{"compound": "LaInSe₂", "space_group": "Pmn2₁, orthorhombic", "method": "RS-DDH+SOC", "computed E_g [eV]": 1.5}
{"compound": "Na₃Li₃TePo₂", "space_group": "Imm2, orthorhombic", "system": "+2.25% axial strain in the [001] direction", "method": "mTASK", "computed E_g [eV]": 4.6}
{"compound": "BaMoAsO6", "space_group": "P312", "method": "HSE", "computed E_g [eV]": 1.6}
{"compound": "VRh", "space_group": "P2/m, monoclinic", "method": "vdW-DF3-opt1", "computed E_g [eV]": 0.0}
{"compound": "Na₃WO₃F₃", "space_group": "R3, rhombohedral", "method": "evGW0@r2SCAN", "computed E_g [eV]": 8.3}
{"compound": "HfYB₄", "space_group": "Pmmm, orthorhombic", "method": "GGA-PBEsol", "computed E_g [eV]": 0.0}
{"compound": "Al₂SbAs", "space_group": "P-4m2, tetragonal", "method": "LDA (VWN)", "computed E_g [eV]": 0.6}
{"compound": "Mg2Si", "space_group": "Fm-3m", "system": "-1% biaxial strain in the (111) plane", "method": "r²SCAN", "computed E_g [eV]": 0.4, "measured": "unstrained Mg2Si (Fm-3m): band gap 0.77 eV (extrapolated to 0 K)"}
{"compound": "LuHfN", "space_group": "P-6m2", "system": "on the lattice of ScHfN", "method": "HSE", "computed E_g [eV]": 0.0}
{"compound": "BeCdSeTe", "space_group": "Pmm2, orthorhombic", "system": "+0.5% axial strain in the [001] direction", "method": "PBEsol0", "computed E_g [eV]": 2.4}
{"compound": "V2WMo", "space_group": "Fm-3m", "system": "on the lattice of Ta2WMo", "method": "HSE", "computed E_g [eV]": 0.0}
{"compound": "KNaS", "space_group": "P6₃/mmc, hexagonal", "method": "HSE", "computed E_g [eV]": 3.3}
{"compound": "Cd3ZnSe4", "space_group": "R3m", "method": "OFR2", "computed E_g [eV]": 0.8}
{"compound": "HfHgCu₄", "space_group": "F-43m, cubic", "method": "r2SCAN-L", "computed E_g [eV]": 0.0}
{"compound": "BaTiNb₂O₈", "space_group": "P-3m1, trigonal", "method": "GGA-PBEsol", "computed E_g [eV]": 3.0}
{"compound": "BeCdHg₂Te₄", "space_group": "I-4, tetragonal", "method": "TPSSh", "computed E_g [eV]": 1.1}
{"compound": "In₂GaP₃", "space_group": "P3m1, trigonal", "system": "biaxial ε_∥ = -0.75%, (0001) plane", "method": "HSE", "computed E_g [eV]": 1.4}
{"compound": "anatase TiO2", "space_group": "I41/amd", "system": "+1.5% uniaxial strain along [100]", "method": "HSE", "computed E_g [eV]": 3.6, "measured": "unstrained TiO2 (anatase, I41/amd): band gap 3.2 eV"}
{"compound": "dicopper tin trisulfide (Cu₂SnS₃)", "space_group": "Imm2, orthorhombic", "system": "biaxial ε_∥ = +2%, (001) plane", "method": "GGA-PBEsol", "computed E_g [eV]": 0.0}
{"compound": "Ti6IrSb", "space_group": "Pm-3", "method": "HSE", "computed E_g [eV]": 0.0}
{"compound": "LaPtSbO₆", "space_group": "P312, trigonal", "system": "biaxial ε_∥ = +0.8%, (0001) plane", "method": "LDA", "computed E_g [eV]": 2.4}
{"compound": "BeCdGe₂As₄", "space_group": "I-4, tetragonal", "system": "+2% axial strain in the [001] direction", "method": "DSH+SOC", "computed E_g [eV]": 0.8}
{"compound": "InGa₂Al₂P₅", "space_group": "Cm, monoclinic", "method": "GW (G0W0@HSE06)", "computed E_g [eV]": 2.5}
{"compound": "PbSb₂S₄", "space_group": "R-3m, rhombohedral", "method": "sX-LDA", "computed E_g [eV]": 0.7, "measured": "PbSb2S4 (zinkenite, F5_6 orthorhombic, Pnma): band gap 1.38 eV (77 K, photoconductivity spectra)"}